LiRh₂Si₂ [No. 127]
functional: DFT (LDA)
volume: 13.1 Å³ per atom

ordered Ta₁.₅Nb₂.₅Au [No. 38], P = 4 GPa
functional: DFT-HSE06
volume: 17.4 Å³ per atom

LaPdGa2Si [I4mm]
functional: DFT-HSE06
volume: 19.4 Å³ per atom

Cd₂Ge₂AsP₃ [No. 5], under uniaxial strain of -2% in the [100] direction
functional: vdW-DF-cx
volume: 23.2 Å³ per atom

In₂CdY [No. 12]
functional: DFT-r2SCAN
volume: 23.9 Å³ per atom

Bi₄MgO₈ [No. 2], +2% isotropic strain within the (001) plane
functional: HISS
volume: 15.4 Å³ per atom

Zr₂C (dizirconium carbide) [No. 166]
functional: DFT-PBEsol
remark: doubtful: two programs disagree under PBEsol
volume: 16.8 Å³ per atom

LaNiGe3 [I4mm]
functional: mBEEF
volume: 18.4 Å³ per atom

Zn₂Cd₂STe₂Se [No. 6]
functional: DFT-PBEsol
volume: 27.1 Å³ per atom

PdPt₆Ti [No. 123], P = 15 GPa
functional: r²SCAN+SOC
volume: 14.3 Å³ per atom

SbS2 [P21]
functional: rVV10
volume: 24.7 Å³ per atom

Zn₃Ni₂Ru [No. 123]
functional: DFT-r2SCAN
volume: 12.2 Å³ per atom

ZrS (zirconium monosulfide) [No. 129]
functional: AM05+SOC
volume: 17.3 Å³ per atom
expt.: volume 19.88 Å³/atom (diffraction)

Ta₂TiSi₂C₅ [No. 156]
functional: DFT-PBEsol
volume: 12.2 Å³ per atom

SnIn₅Sb₃Te [No. 1], under uniaxial strain of -3.6% in the [010] direction
functional: GAM
volume: 38.9 Å³ per atom

ScBi3Se4Te2 [Cm]
functional: PET-OMAD-S+D3(BJ) (machine-learned potential)
volume: 27.1 Å³ per atom

B2 PdSc
functional: DFT-PBEsol
volume: 17.4 Å³ per atom
expt.: volume 17.69 Å³/atom (diffraction)

Sn₃CdO₄ [No. 38], +2% isotropic strain within the (001) plane
functional: r²SCAN+D3(BJ)
volume: 17.3 Å³ per atom

Ag₂Pt₃ [No. 12]
functional: PET-MAD-S 1.6 (machine-learned potential)
volume: 16.0 Å³ per atom

Al5P3Sb2 [R3m]
functional: DFT-HSE06
volume: 23.8 Å³ per atom

Cs₂SiP₂ [No. 72]
functional: MACE-MPA-0+D3(BJ) (machine-learned potential)
volume: 31.3 Å³ per atom
expt.: volume 32.66 Å³/atom (diffraction)

SnLa₂PbO₆ [No. 146]
functional: DFT (LDA)
volume: 15.5 Å³ per atom

Sn₂Ge₅C [No. 35]
functional: PET-OMat-S (machine-learned potential)
volume: 23.3 Å³ per atom

Zr2GaSb3 [P-4m2]
functional: BLYP
volume: 24.6 Å³ per atom

Zn₄Mn [No. 229]
functional: DFT-PBEsol
remark: not the ground state
volume: 17.9 Å³ per atom

rock-salt MgSe [Fm-3m]
functional: r²SCAN+D3(BJ)
volume: 20.1 Å³ per atom

Zr₃Si [No. 223]
functional: SevenNet-l3i5 (machine-learned potential)
volume: 19.8 Å³ per atom

Ag₂FePd₃ [No. 123]
functional: DFT-PBEsol
remark: doubtful: it relaxed to a cell whose proportions differ from the given one's by over 8%
volume: 14.8 Å³ per atom

Li₂O (lithia) [No. 62], -1.2% isotropic strain within the (001) plane
functional: vdW-DF2
volume: 8.2 Å³ per atom
expt.: unstrained Li2O (Fm-3m): volume 8.23 Å³/atom (diffraction)

Al₄Cu₂Ir [No. 65]
functional: DFT-r2SCAN
volume: 14.3 Å³ per atom

SnZrBa₂O₆ [No. 225]
functional: DFT-HSE06
volume: 14.4 Å³ per atom

AlIn₃P₂As₂ [No. 156]
functional: DFT (LDA)
volume: 24.9 Å³ per atom